{"compound": "WRu2In", "space_group": "Fm-3m", "method": "LDA", "density of electronic states g(E) within roughly 0.4 eV on either side of the Fermi level [states/eV per atom]": 1.190}
{"compound": "ZnHfO3", "space_group": "R3c, #161", "method": "MS-B86bl", "hole effective mass (harmonic mean over directions) [mₑ]": 2.817}
{"compound": "Sr2Zn2In4SnPb", "space_group": "P4mm, #99", "system": "superlattice with 1/1 periodicity", "method": "LDA", "remark": "doubtful: it includes the strain energy of another functional's geometry", "formation energy [eV/atom]": -0.32}
{"compound": "V2CoNiSi2", "space_group": "P-6m2", "system": "1 + 1 superlattice", "method": "GGA-PBEsol", "V/N [A^3/atom]": 11.6}
{"compound": "Al2AsP", "space_group": "P-3m1, #164", "system": "superlattice with 2/2 periodicity", "method": "GGA-PBEsol", "bulk modulus K [GPa]": 100}
{"compound": "Hf4GaSn", "space_group": "Pbcm, #57", "system": "superlattice with 2/2 periodicity", "method": "GGA-PBEsol", "density of electronic states g(E) within roughly 0.4 eV on either side of the Fermi level [states/eV per atom]": 0.783}
{"compound": "YSeF", "space_group": "C2/m", "method": "GGA-PBEsol", "electron band mass [mₑ]": 0.65}
{"compound": "NiAs-type BaO", "space_group": "P63/mmc", "method": "B1WC", "calculated electronic band gap [eV]": 3.73, "measured": "BaO (Fm-3m): band gap = 4.2 eV (single crystal)"}
{"compound": "Zr2V2GeSi", "space_group": "P4mm", "method": "SevenNet-0 (machine-learned potential)", "modulus of rigidity (Hill average) [GPa]": 39.47, "VRH Young's modulus [GPa]": 109.6, "second-order elastic constant C11 [GPa]": 179.4, "second-order elastic constant C12 [GPa]": 157.8, "second-order elastic constant C13 [GPa]": 139.2, "second-order elastic constant C33 [GPa]": 249.4}
{"compound": "TaNbCo6", "space_group": "P4/mmm, #123", "system": "superlattice with 1/1 periodicity", "method": "HSE", "calculated electronic band gap [eV]": 0.00}
{"compound": "B19 WIr", "method": "LDA", "density of electronic states g(E) within roughly 0.4 eV on either side of the Fermi level [states/eV per atom]": 0.641}
{"compound": "Au4In4BiSb", "space_group": "P-3m1, #164", "system": "superlattice with 2/2 periodicity", "method": "rMS-RPBEl", "density of electronic states g(E) within roughly 0.4 eV on either side of the Fermi level [states/eV per atom]": 0.425}
{"compound": "Cr6SnGe", "space_group": "P-6m2, #187", "system": "superlattice with 1/1 periodicity", "method": "r²SCAN", "crystallographic density Dx [g/cc]": 7.997, "mean nearest-neighbour (NN) spacing [Å]": 2.459, "cell parameter a [Å]": 5.340, "lattice constant c [Å]": 4.231, "avg. distance from Ge to its 12 NNs [Å]": 2.689, "avg. distance from Sn to its 12 NNs [Å]": 2.704}
{"compound": "HfPdNiGa", "space_group": "F-43m, #216", "method": "r²SCAN", "calculated electronic band gap [eV]": 0.00}
{"compound": "Ti2Zn3Rh3", "space_group": "R-3m, #166", "system": "superlattice with 1/1 periodicity", "method": "r²SCAN", "V/N [A^3/atom]": 14.2}
{"compound": "LiSmTe2", "space_group": "R-3m", "method": "HSE", "remark": "doubtful", "calculated electronic band gap [eV]": 0.25}
{"compound": "SrMgPH", "space_group": "P-6m2, #187", "method": "HSE", "remark": "doubtful: the cell's symmetry or starting geometry may have kept it from a lower structure", "electron band mass [mₑ]": 0.33}
{"compound": "Hf2ZrTiC2Si2", "space_group": "Pm, #6", "system": "superlattice with 1/1 periodicity", "method": "PBEsol+DMFT", "largest lasting magnetic moment of any d shell in the paramagnetic regime [μ_B]": 0.076, "largest instantaneous d-shell magnetic moment [μ_B]": 1.570, "mass enhancement m*/m": 1.045}
{"compound": "CsBrCl2", "space_group": "R-3m", "method": "SevenNet-l3i5 (machine-learned potential)", "V/N [A^3/atom]": 36.7}
{"compound": "Cu4Ge2TeSSe4", "space_group": "Cm", "system": "1 + 1 superlattice", "method": "HSEsol", "calculated electronic band gap [eV]": 0.73}
{"compound": "ZrTiSeTe3", "space_group": "Pm", "method": "LDA", "remark": "doubtful: it includes the strain energy of another functional's geometry", "formation energy [eV/atom]": -0.92}
{"compound": "hexagonal lutetium(III) oxide", "method": "GGA-PBEsol", "V/N [A^3/atom]": 12.6, "measured": "Lu2O3 (I213): volume = 13.94 Å³/atom (diffraction)"}
{"compound": "wurtzite ZnS", "space_group": "P63mc", "method": "HISS", "calculated electronic band gap [eV]": 4.00, "measured": "band gap = 3.91 eV (2H, 2 K, gap at Gamma)"}
{"compound": "BaSr2Mg", "space_group": "P4mm", "method": "GGA-PBEsol", "V/N [A^3/atom]": 45.9}
{"compound": "CrMoP2", "space_group": "P-3m1", "system": "3 + 3 superlattice", "method": "r²SCAN-L", "formation energy [eV/atom]": -0.50}
{"compound": "Y2SeSF2", "space_group": "P2/c, #13", "system": "superlattice with 2/2 periodicity", "method": "HSE", "formation energy [eV/atom]": -3.13}
{"compound": "TaPt2", "space_group": "Cmcm", "method": "r²SCAN", "V/N [A^3/atom]": 16.2, "measured": "volume = 15.90 Å³/atom (diffraction)"}
{"compound": "MoWO6", "space_group": "P3, #143", "system": "superlattice with 1/1 periodicity", "method": "r²SCAN-L", "electron band mass [mₑ]": 1.23}
{"compound": "Mg2Cd2CoCu3", "space_group": "P4/mmm, #123", "system": "superlattice with 2/2 periodicity", "method": "GGA-PBEsol", "bulk modulus K [GPa]": 94}
{"compound": "ZrScCu4Ag6", "space_group": "Pmm2, #25", "system": "superlattice with 1/1 periodicity", "method": "GGA-PBEsol", "density of electronic states g(E) within roughly 0.4 eV on either side of the Fermi level [states/eV per atom]": 0.503}
{"compound": "Ca2Pb4Te3Se3", "space_group": "Pmmn", "system": "2 + 2 superlattice", "method": "SevenNet-0 (machine-learned potential)", "formation energy [eV/atom]": -0.92}
{"compound": "Ca2Co2SnSi", "space_group": "P2_1/m, #11", "system": "superlattice with 2/2 periodicity", "method": "MACE-MPA-0 (machine-learned potential)", "V/N [A^3/atom]": 20.3}